Ba1 O1 Pd1 S2 in No. 63
functional: HSE06
calculated bandgap energy: 0.0 eV

Al1 Ga2 P3 in No. 8
functional: mBJ
calculated bandgap energy: 2.4 eV

N in No. 71
functional: PBEsol+D3(BJ)
calculated bandgap energy: 6.9 eV
measured: N2 (Pa-3): optical gap 8.5 eV (film, 6 K, VUV absorption)

Al1 In1 N2 in No. 29, cell parameters taken from GaAlN₂
functional: PBE0
calculated bandgap energy: 4.2 eV
measured: Al0.5In0.5N (alloy, wurtzite, P63mc): optical gap 2.56 eV (film, sputtered on sapphire, degenerate n-type 10^20-10^21 cm-3, Burstein-Moss shifted)

Bi1 Na1 S2 in No. 141, +1% strain along [110], no Poisson relaxation
functional: HSE06@PBE
calculated bandgap energy: 1.2 eV
measured: Bi1 Na1 S2 (alloy, Fm-3m): band gap 1.4 eV (nanostructure, optical absorption)

Bi1 Sc1 Te3 in No. 2
functional: HSE06
calculated bandgap energy: 1.5 eV

Au6CdBi in Pmm2
functional: PBEsol+D3(BJ)
calculated bandgap energy: 0.0 eV

Al1 Ga1 O2 Sc6 in No. 69, under uniaxial strain of -1% in the [010] direction
functional: HSE06
calculated bandgap energy: 0.0 eV

Ag1 Al1 Ge1 S4 in No. 1
functional: PBE0
calculated bandgap energy: 1.9 eV

Cs4Ca4AsPSb2 in Fmm2
functional: HSE06
calculated bandgap energy: 2.3 eV

Cs2 Hg2 Te3 in No. 12, [100], [010] shear strain component = +1.5%
functional: HSE03
calculated bandgap energy: 0.7 eV

Al4 Co3 Pt1 in No. 229
functional: r²SCAN
calculated bandgap energy: 0.0 eV